First-principles data

rock salt RbF in Fm-3m, #225; r2SCAN; ρ_calc: 3.88 g/cm³; cohesion energy: 3.68 eV/atom; vs experiment: density 3.843 g/cm³ (rock salt, 300 K, X-ray density), cohesive energy 169.8 kcal/mol
Y3Zn8 in Immm, #71; r2SCAN; net magnetic moment μ: 0.00 μ_B/atom
ZnAl2S4 in I-4, #82; r2SCAN+rVV10; E_form: -1.20 eV/atom
Ba2Ti11O24 in P1, #1; HSE06; volume: 12.1 Å³ per atom
SmAgSi in P-62m, #189; r2SCAN; bulk modulus K: 89 GPa
CoSi3P3 in P21; HSE06; theoretical bandgap energy: 1.89 eV; vs experiment: band gap 1.46 eV (powder, diffuse reflectance)
Y3Co8Sn4 in P63mc, #186; r2SCAN; theoretical bandgap energy: 0.00 eV
ordered HgSe0.75S0.25 in P3221, #154, (01-11)-oriented surface; r2SCAN+rVV10; specific surface energy: 0.38 J/m2
RbMgCl3 in P63/mmc; r2SCAN+U, scaled to measurement; photoluminescence (PL) emission energy of divalent manganese from r2SCAN with a Hubbard U correction: 1.97 eV
CdInSbTe in R3m, #160; a fit to the RPA's screening (on r2SCAN's bands); screening parameter: 1.10 Å⁻¹
Zr2Fe2Ge2C in C2/m, #12; r2SCAN; maximum on-site magnetic moment: 2.25 μ_B; μ_0M_s: 0.00 T; magnitude of the spin polarisation P at the Fermi energy: 0.00 %; min(E_non-FM) − EFM: -32 meV per magnetic atom
ordered HgTe0.25S0.75 in Pmn21, #31; r2SCAN+rVV10; E_form: -0.18 eV/atom
TaRh6In5 in Cmmm; r2SCAN; ρ_calc: 11.59 g/cm³; E_compound − E_competing phases: 3 meV/atom; cohesion energy: 4.92 eV/atom; Fermi-level density of states: 0.35 per eV per atom
CsGdBeTe3 in Cmcm, #63; HSE06; theoretical direct band gap: 2.15 eV; theoretical Eg (with SOC): 1.84 eV
Ba4HgSn11O16 in Pm, #6, (100)-oriented surface; r2SCAN (remark: may be polar); specific surface energy: 0.46 J/m2
Pd6S in P-31c, #163, (0001)-oriented surface; r2SCAN; specific surface energy: 1.24 J/m2
GdCuSb2 in P4/nmm, #129, (103)-oriented surface; r2SCAN; specific surface energy: 0.77 J/m2
ZrNiZn4 in Pmma, #51, (001)-oriented surface; the study of adsorption in HSE06+D4 (starting from r2SCAN's structures); H adsorption energy (HSE06+D4): -1.06 eV; S adsorption energy (HSE06+D4): -3.27 eV; HSE06-D4 adsorption energy of H relative to that of S: 2.22 eV
Fe5Ir7 in Cmmm, #65; r2SCAN; E_form: -0.06 eV/atom
Pt2CdSb in Pbcm, #57; HSE06 with spin-orbit coupling; spin–orbit lowering of the HSE06 gap Eg: 0.00 eV
SrCaSn in Pnma, #62, (010)-oriented surface, atoms: as cut, against: InP; r2SCAN+rVV10; ionisation potential from a semi-local functional: 3.59 eV; semilocal EA: 3.07 eV
Co3RuGa4 in Pmmm, #47, (001)-oriented surface, slab: large; RPBE; RPBE adsorption energy of O: 0.218 eV
ScAl2 in Cmmm, (151) surface; r2SCAN; work function Φ: 3.88 eV
BaCa2(CO3)2F2 in Cmcm; r2SCAN+rVV10; shear modulus: 35 GPa; elastic modulus (E): 91 GPa